At the PBE0-1/3 level, InAl$_{3}$AsSb$_{3}$ (space group Cm) (at 1 GPa) shows a calculated minimum direct band gap of 2.114 eV. According to r²SCAN+SOC, Fr$_{2}$NbSeCl$_{5}$ (space group I4mm) has a calculated minimum direct band gap of 1.924 eV. At the evGW0@r²SCAN level, MgZnO$_{2}$ (magnesium zinc oxide) (space group Pmc2$_{1}$) shows a calculated minimum direct band gap of 4.641 eV. Experiment gives MgZnO2 (alloy, P63mc) a band gap of 4.5 eV (film). According to DD-RSH-CAM, Zn$_{4}$SeS$_{2}$Te (space group Cm) has a calculated minimum direct band gap of 2.091 eV. According to DFT-HSE06, K$_{2}$TeCl$_{4}$ (space group I4/mmm) has a calculated minimum direct band gap of 3.127 eV and a directional harmonic mean hole mass ⟨1/m$_{h}$*⟩⁻¹ of 2.874 mₑ. At the DD-r²SCANH level, YAgS$_{2}$ (yttrium silver sulfide) (space group P-3m1) (on the lattice of YAgSe2) shows a calculated minimum direct band gap of 3.441 eV. At the DFT-HSE06 level, MgZn$_{2}$SeTe$_{2}$ (space group Imm2) (+4.5% shear strain between [100] and [010]) shows a calculated minimum direct band gap of 2.496 eV. According to DFT-HSE06, GaAlO$_{3}$ (gallium aluminum oxide) (space group R3c) has a calculated minimum direct band gap of 5.967 eV. In experiments on GaAlO3 (alloy, R-3c), the band gap is 6.45 eV (film, XPS energy-loss onset). At the DFT-HSE06 level, AgCuAl$_{2}$Te$_{4}$ (silver copper aluminum telluride) (space group I-42m) shows a calculated minimum direct band gap of 1.474 eV and a directional harmonic mean hole mass ⟨1/m$_{h}$*⟩⁻¹ of 0.296 mₑ. According to DFT-r2SCAN, Al$_{2}$PAs (space group P-4m2) (+2.4% uniaxial strain along [001], other dimensions held) has a calculated minimum direct band gap of 1.884 eV. At the DD-r²SCANH level, Ba$_{2}$CaS$_{3}$ (barium calcium sulfide) (space group Immm) shows a calculated minimum direct band gap of 3.757 eV. At the HISS+SOC level, Pb$_{3}$SnSeTe$_{3}$ (space group P4/mmm) (+3% biaxial strain in the (001) plane) shows a calculated minimum direct band gap of 0.336 eV, an energy relative to the unstrained structure of 21.33 meV per atom and a mean in-plane stress (negative in compression) of 3.201 GPa. According to DD-PBE0, mercuric iodide (HgI$_{2}$) (space group Cmc2$_{1}$) (at 2 GPa) has a calculated minimum direct band gap of 2.765 eV. When HgI2 (P42/nmc) at ambient pressure is measured, the band gap is 2.13 eV. According to PBE0, BiGaS$_{3}$ (bismuth gallium sulfide) (space group P2$_{1}$/m) has a calculated minimum direct band gap of 3.183 eV. According to AM05, NaLiBe2Sb2 (space group P-3m1) has a calculated minimum direct band gap of 1.390 eV. At the DFT-HSE06 level, LiTe (lithium telluride) (space group P-1) shows a calculated minimum direct band gap of 1.044 eV. At the TASK level, BeZn3S3Se (space group R3m) shows a calculated minimum direct band gap of 3.491 eV. At the DFT-HSE06 level, YScIn$_{2}$N$_{4}$ (yttrium scandium indium nitride) (space group R-3m) (at 15 GPa) shows a calculated minimum direct band gap of 3.539 eV. According to SCAN0, ScGa$_{2}$N$_{3}$ (scandium gallium nitride) (space group Imm2) has a calculated minimum direct band gap of 4.715 eV. At the WC level, the Rb-Mg-Bi compound RbMgBi (space group P4/nmm) (-2.25% biaxial strain in the (110) plane, other dimensions held) shows a calculated minimum direct band gap of 0.477 eV. At the DFT-PBEsol level, cesium telluride (Cs$_{2}$Te) (space group Fm-3m) shows a calculated minimum direct band gap of 2.370 eV. Experiment gives Cs2Te (Pnma) a band gap of 3.3 eV. According to r²SCAN50, Mg$_{4}$ZnO$_{5}$ (magnesium zinc oxide) (space group R-3m) has a calculated minimum direct band gap of 8.937 eV. According to MN12-SX, cesium sodium rhodium chloride (CsNa₂RhCl₆) (space group R3̄) has a calculated minimum direct band gap of 4.359 eV. According to DFT-HSE06, Cd$_{4}$HgTe$_{5}$ (cadmium mercury telluride) (space group Imm2) has a calculated minimum direct band gap of 1.151 eV. When Cd4HgTe5 (alloy, F-43m) is measured, the band gap is 1.05 eV (300 K, optical transmission). According to DFT-r2SCAN, ilmenite lithium niobate (-0.5% biaxial strain in the (0001) plane) has a calculated minimum direct band gap of 4.435 eV. When unstrained LiNbO3 (R3c) is measured, the smallest direct gap is 4.12 eV (optical absorption). According to vdW-DF3-opt2, MgS$_{2}$ (magnesium sulfide) (space group Pa-3) has a calculated minimum direct band gap of 2.471 eV. According to DFT-HSE06, magnesium zirconate (MgZrO$_{3}$) (space group Imma) has a calculated minimum direct band gap of 4.783 eV. At the DFT (LDA) level, wurtzite aluminum antimonide (space group P6$_{3}$mc) (-0.75% biaxial strain in the (0001) plane) shows a calculated minimum direct band gap of 1.008 eV. Experiment gives unstrained AlSb (zincblende, F-43m) a smallest direct gap of 2.22 eV. According to DFT-HSE06, ScAlN2 (space group P3m1) (at 10 GPa) has a calculated minimum direct band gap of 3.206 eV. According to r²SCAN50, BaP$_{3}$ (barium phosphide) (space group C2/m) (+1% biaxial strain in the (100) plane) has a calculated minimum direct band gap of 3.384 eV. According to AM05, ReAlGe (rhenium aluminum germanide) (space group P4/nmm) (on the lattice of ReAlSi) (remark: doubtful: the gap is so narrow that the bands may be crossed or inverted) has a calculated minimum direct band gap of 0.934 eV. According to DFT-HSE06, K2Ba2BiSb (space group P-4m2) has a calculated minimum direct band gap of 1.467 eV.